Simulation summary

[PW91] ordered TiVSi₁.₅Ge₀.₅ (Pm, no. 6), +1.2% axial strain in the [100] direction: average DOS within approximately ±0.2 eV of the Fermi level = 0.702 states/eV per atom
[PBE] scandium iron aluminum oxide (Sc₂FeAlO₆) (C2/m, no. 12): average DOS within approximately ±0.2 eV of the Fermi level = 0.266 states/eV per atom, spin polarization near EF = -64.92 %
[PBE] iron nickel phosphide (Fe₃NiP₄) (Pm, no. 6), +3% axial strain in the [100] direction: average DOS within approximately ±0.2 eV of the Fermi level = 0.461 states/eV per atom
[PBEsol] GaSbP₆ (R3m, no. 160), +1% biaxial strain parallel to (0001): average DOS within approximately ±0.2 eV of the Fermi level = 0.192 states/eV per atom, strain energy = 1.531 meV atom⁻¹, half-trace of the in-plane stress tensor (compression negative) = 1.373 GPa
[PBE+D3(BJ)] As₂OTe₂ (P4/nmm, no. 129), under 2 GPa pressure (remark: doubtful): average DOS within approximately ±0.2 eV of the Fermi level = 0.142 states/eV per atom
[PBEsol] SnSi3C2Ge2 (Pmm2), -2.4% biaxial strain in the (100) plane: average DOS within approximately ±0.2 eV of the Fermi level = 0.223 states/eV per atom, strain energy = 11.52 meV atom⁻¹, half-trace of the in-plane stress tensor (compression negative) = -4.054 GPa
[revPBE] beryllium platinum selenide (BePtSe₃) (Cmcm, no. 63), under 4 GPa pressure: average DOS within approximately ±0.2 eV of the Fermi level = 0.249 states/eV per atom
[PBE] NbPtS2Se2 (P2/m): average DOS within approximately ±0.2 eV of the Fermi level = 0.642 states/eV per atom
[PBEsol] bcc Fe: average DOS within approximately ±0.2 eV of the Fermi level = 0.954 states/eV per atom, average electron speed at the Fermi level = 4.144 10⁵ m/s, spin polarization near EF = 44.33 %, maximum local spin moment = 2.070 Bohr magnetons [measured: ordered moment = 2.2 μB (for Fe, by neutron scattering)]
[LDA] intermetallic Fe₂Co₂Pd (I4mm, no. 107), +2.25% biaxial strain parallel to (100) (remark: doubtful): average DOS within approximately ±0.2 eV of the Fermi level = 0.867 states/eV per atom, spin polarization near EF = -37.29 %
[RPBE] Ni2InSb (Immm), at 6 GPa: average DOS within approximately ±0.2 eV of the Fermi level = 0.526 states/eV per atom, average electron speed at the Fermi level = 4.570 10⁵ m/s
[rev-vdW-DF2] zirconium molybdenum telluride (ZrMoTe₄) (P6̄m2, no. 187), +1.5% biaxial strain parallel to (0001): average DOS within approximately ±0.2 eV of the Fermi level = 0.277 states/eV per atom, strain energy = 3.713 meV atom⁻¹, half-trace of the in-plane stress tensor (compression negative) = 1.513 GPa
[LDA] SnOS (P4/nmm, no. 129): average DOS within approximately ±0.2 eV of the Fermi level = 0.472 states/eV per atom
[WC] intermetallic Au₂Ag₃Pd₃In₂ (Pm, no. 6), ordered Pm structure with 42% unlike-atom pairs: average DOS within approximately ±0.2 eV of the Fermi level = 0.315 states/eV per atom
[optB88-vdW] HgTe (P63/mmc): average DOS within approximately ±0.2 eV of the Fermi level = 0.407 states/eV per atom, average electron speed at the Fermi level = 5.771 10⁵ m/s, isotropic shear modulus μ (Hill approximation) = 9.03 GPa, E_VRH = 25.63 GPa, ΔE relative to the WZ phase = 84.28 meV atom⁻¹, polycrystalline transverse sound velocity = 0.986 km s⁻¹ [measured: HgTe (F-43m): shear modulus = 14.7 GPa, Young's modulus = 39.4 GPa (290 K, Hill average from single-crystal stiffnesses)]
[revTPSS] zirconium selenide (ZrSe₂) (Fm3̄m, no. 225) (remark: doubtful): average DOS within approximately ±0.2 eV of the Fermi level = 0.482 states/eV per atom
[optB88-vdW] intermetallic Ru₂PtNi (P2/m, no. 10), constrained to the Fe₂PtNi lattice: average DOS within approximately ±0.2 eV of the Fermi level = 1.395 states/eV per atom, average electron speed at the Fermi level = 3.308 10⁵ m/s, maximum local spin moment = 0.000 Bohr magnetons
[r2SCAN] scandium vanadium silicide (ScVSi₂) (Pmc2₁, no. 26): average DOS within approximately ±0.2 eV of the Fermi level = 0.308 states/eV per atom
[rev-vdW-DF2] Cu₂BeSiC₂ (P6̄m2, no. 187): average DOS within approximately ±0.2 eV of the Fermi level = 0.229 states/eV per atom
[PBE] PbSbO₃ (Pm3̄m, no. 221): average DOS within approximately ±0.2 eV of the Fermi level = 0.147 states/eV per atom
[LDA] MnCoNiGe (F-43m): average DOS within approximately ±0.2 eV of the Fermi level = 0.965 states/eV per atom, average electron speed at the Fermi level = 2.814 10⁵ m/s, spin polarization near EF = -41.42 %, maximum local spin moment = 3.053 Bohr magnetons
[PBEsol] CoNiAl3 (R3m): average DOS within approximately ±0.2 eV of the Fermi level = 0.921 states/eV per atom, spin polarization near EF = -47.45 %, maximum local spin moment = 1.116 Bohr magnetons
[PBEsol] cubic Laves phase Co₂Sc: average DOS within approximately ±0.2 eV of the Fermi level = 1.280 states/eV per atom, spin polarization near EF = -26.99 %, isotropic shear modulus μ (Hill approximation) = 61.75 GPa, E_VRH = 151.6 GPa, elastic tensor component C11 = 160.6 GPa, elastic tensor component C12 = 58.58 GPa
[r²SCAN+rVV10] ordered Mo₀.₂₅W₀.₇₅ (P2/m, no. 10), constrained to the TaW₃ lattice: average DOS within approximately ±0.2 eV of the Fermi level = 0.426 states/eV per atom, average electron speed at the Fermi level = 7.903 10⁵ m/s
[PBEsol] L12 Al₃Sc, constrained to the ScGa₃ lattice: average DOS within approximately ±0.2 eV of the Fermi level = 0.308 states/eV per atom
[PBE+D3] β-Sn, -2% biaxial strain parallel to (001): average DOS within approximately ±0.2 eV of the Fermi level = 0.444 states/eV per atom, average electron speed at the Fermi level = 12.97 10⁵ m/s
[LDA] barium titanium niobium oxide (Ba₂TiNbO₆) (P4/mmm, no. 123): average DOS within approximately ±0.2 eV of the Fermi level = 0.208 states/eV per atom
[PBEsol] iron selenide (FeSe), sheet (remark: doubtful): average DOS within approximately ±0.2 eV of the Fermi level = 0.678 states/eV per atom
[PBEsol] intermetallic Mn₂FeCo (Pmm2, no. 25), +2% strain along the [001] axis, no transverse cell relaxation (remark: doubtful): average DOS within approximately ±0.2 eV of the Fermi level = 1.129 states/eV per atom, average electron speed at the Fermi level = 2.779 10⁵ m/s, strain energy = 6.679 meV atom⁻¹, uniaxial stress (+ tensile, − compressive) = 10.33 GPa
[PBEsol] calcium hafnium cadmium carbide (Ca₃Hf₃Cd₂C₂) (P4̄m2, no. 115), -3% biaxial strain parallel to (001) (remark: doubtful: the average over energy may be far from the value at the Fermi level itself, and can even change the other way): average DOS within approximately ±0.2 eV of the Fermi level = 0.747 states/eV per atom
[PBE] PdPtCo2O4 (C2/m): average DOS within approximately ±0.2 eV of the Fermi level = 0.212 states/eV per atom
[PBEsol] strontium tin niobium oxide (Sr₂SnNbO₆) (P4/mmm, no. 123): average DOS within approximately ±0.2 eV of the Fermi level = 0.337 states/eV per atom